trigonal Mg5Se3Te3Zn (space group P3m1, trigonal), +1.5% biaxial (11-20) strain at constant perpendicular cell length by PET-MAD-S 1.6 (machine-learned potential) → energy relative to the unstrained structure 3.891 meV/atom, mean in-plane normal stress in the tension-positive convention 1.385 GPa
PuIn2 (space group Cmmm), +2.25% biaxial strain in the (100) plane by HSEsol (remark: not the ground state) → mean density of states in a window of roughly ±0.4 eV centred on E_F 0.438 states/eV per atom
CsCl-type magnesium monoxide, 4 GPa by WC → average volume per atom 9.0 Å^3/atom; vs experiment: MgO (Fm-3m) at ambient pressure: volume 9.34 Å³/atom (diffraction)
B2 IrAl (space group Pm-3m), -0.75% uniaxial strain along [001] by r2SCAN (remark: doubtful: the average over energy may be far from the value at the Fermi level itself, and can even change the other way) → mean density of states in a window of roughly ±0.2 eV centred on E_F 0.275 states/eV per atom
orthorhombic CoPd2 (space group Cmcm, orthorhombic) by EAM (force field) → average volume per atom 13.7 Å^3/atom
MnCo2Pd5 (space group Cmmm) by LDA → mean density of states in a window of roughly ±0.2 eV centred on E_F 1.071 states/eV per atom, spin polarization near E_F -60.61 %, highest spin moment of any atom 3.661 μB
orthorhombic Al2Ga3Ti3 (space group Pmmm, orthorhombic) by LDA → enthalpy of formation -0.49 eV/atom
orthorhombic AlAsGaP (space group Pmm2, orthorhombic), -3% biaxial (001) strain at constant perpendicular cell length by HSE06 → calculated VBM–CBM gap 1.64 eV
cubic AgCl6LaRb2 (space group Fm-3m, cubic), ε_biax = -0.75% in the (110) plane by PET-MAD-S 1.6 (machine-learned potential) → average volume per atom 32.3 Å^3/atom
SrMgBi4O8 (space group Cm) by r2SCAN+D3(BJ) → enthalpy of formation -1.78 eV/atom
hexagonal AlAuLa (space group P-6m2, hexagonal) by optB88-vdW → lowest zone-centre optic mode frequency (negative when imaginary) 94.06 cm⁻¹
rhombohedral In2SSe (space group R3m, rhombohedral) by PET-OMat-S+D3(BJ) (machine-learned potential) → enthalpy of formation -0.54 eV/atom
rhombohedral CHfSiW (space group R3m, rhombohedral), 20 GPa by r2SCAN → relative volume variation -8.003 %
Y2SiO5 (space group Pnma) by SCAN0 → calculated direct band gap 7.109 eV; vs experiment: Y2SiO5 (C2/c): optical gap 6.69 eV (8 K)
tetragonal Ca2Mo2NO5 (space group P4/mmm, tetragonal) by PBEsol+DMFT → calculated VBM–CBM gap 0.00 eV
YNiIn (space group P-62m) by PBEsol → mean density of states in a window of roughly ±0.2 eV centred on E_F 0.799 states/eV per atom
Cd2HgSe3 (space group P3m1), on the lattice of Cd2HgS3 by HSE06 → calculated direct band gap 0.713 eV
trigonal Cu2O4ScY (space group P-3m1, trigonal), ε_biax = -3.6% in the (0001) plane by TASK → electron band mass 0.95 m0
tetragonal AgAl3CoNi (space group P4mm, tetragonal) by SCAN → magnetic moment 0.12 μB per atom
cubic CuS4Zn3 (space group P-43m, cubic) by HSE06 (remark: doubtful: it includes the strain energy of another functional's geometry) → enthalpy of formation -0.66 eV/atom
AgCd2GaSe4 (space group Cm) by PET-OMAD-S (machine-learned potential) → enthalpy of formation -0.45 eV/atom
tetragonal Fe2Ni9Pt (space group P4/mmm, tetragonal) by MACE-MPA-0 (machine-learned potential) → elastic tensor component C44 128.0 GPa, ν_H 0.301, polycrystalline P-wave velocity 5.840 km s⁻¹, transverse sound velocity v_t of the polycrystalline aggregate 3.116 km s⁻¹, Debye temperature Θ_D from the average sound velocity 458.7 K
hexagonal AgBi2CuO4 (space group P-6m2, hexagonal), constrained to the Y2CuAgO4 lattice by r2SCAN → mean nearest-neighbor separation 1.981 Å, average distance from the Bi site to its 6 nearest neighbors 2.309 Å
tetragonal In2Ta3Ti3 (space group I4mm, tetragonal) by r2SCAN → average volume per atom 18.4 Å^3/atom